DFT results

## B31 nickel monosilicide, uniaxially strained by +1% along [010]
PBE results
volume per atom: 12.2 A^3/atom
experiment: unstrained NiSi (Pnma): volume = 12.10 Å³/atom (diffraction)

## trigonal cobalt(II) iodide (P-3m1, #164), at 1 gigapascals
rev-vdW-DF2 results
volume per atom: 25.8 A^3/atom

## monoclinic In2Ga3AlAs6 (Cm, #8), uniaxially strained by -1% along [100]
PET-OMat-S (machine-learned potential) results
volume per atom: 25.5 A^3/atom

## monoclinic Ir3PdGeSi3 (Pm, #6)
LDA results
volume per atom: 14.4 A^3/atom

## orthorhombic NbNi3 (Pmmn, #59), +1.5% equibiaxial strain in (001)
r²SCAN results
volume per atom: 12.3 A^3/atom
experiment: unstrained NbNi3 (Pmmn): volume = 12.32 Å³/atom (diffraction)

## hexagonal KVSiO4 (P63, #173)
PBE+U results
volume per atom: 16.6 A^3/atom

## GaAlN2 (P3m1)
PBE results
volume per atom: 11.2 A^3/atom

## monoclinic HfZrSe4 (C2/m, #12)
r2SCAN+rVV10 results
volume per atom: 25.4 A^3/atom